At the r²SCAN level, In$_{3}$AlAs$_{2}$Sb$_{2}$ (space group No. 156) shows an average volume per atom of 30 A^3/atom. According to WC, MgAlB4 (space group P6/mmm) has a DOS near E$_{F}$ (about ±0.2 eV) of 0.114 states/eV per atom. At the r²SCAN level, SrNbSb$_{2}$ (space group No. 166) shows a formation energy from the elements of -0.5 eV atom⁻¹. According to evGW0@r2SCAN, C2H2Cl4 (space group P21/c) (at 1.5 GPa) has a computed band-gap energy of 8.6 eV. As measured, unstrained NiFe (P4/mmm) has a volume of 11.49 Å³/atom (diffraction). At the MACE-MPA-0 (machine-learned potential) level, tetrataenite (NiFe) (+1.5% uniaxial strain along [100]) (remark: not the ground state) shows an average volume per atom of 11 A^3/atom. At the r²SCAN level, Sc$_{3}$Ge$_{4}$ (space group No. 63) shows a DOS near E$_{F}$ (about ±0.4 eV) of 0.327 states/eV per atom. According to GAM, CsAgBr2I (space group I4/mmm) has an average volume per atom of 39 A^3/atom. At the v2-sregTM level, Mn$_{2}$CrIr$_{2}$CuGa$_{2}$ (space group No. 115) (remark: doubtful) shows a magnetic moment per atom of 0.6 μB/atom. At the HISS level, Ni$_{12}$AlP$_{3}$ (space group No. 123) (+1.6% biaxial strain in the (100) plane) shows a DOS near E$_{F}$ (about ±0.4 eV) of 0.366 states/eV per atom, an energy difference ΔE with respect to the unstrained lattice of 4.946 meV per atom and an average in-plane stress (tensile positive) of 4.521 GPa. According to r2SCAN-L, Rb$_{2}$CoF$_{4}$ (space group No. 139) has a magnetic moment per atom of 0.4 μB/atom. At the vdW-DF-C09 level, ordered Ir$_{3}$Sn$_{0.5}$Ge$_{0.5}$ (space group No. 121) shows a DOS near E$_{F}$ (about ±0.4 eV) of 0.722 states/eV per atom. At the PBEsol level, MgZrSe$_{2}$ (space group No. 194) shows an average volume per atom of 20 A^3/atom.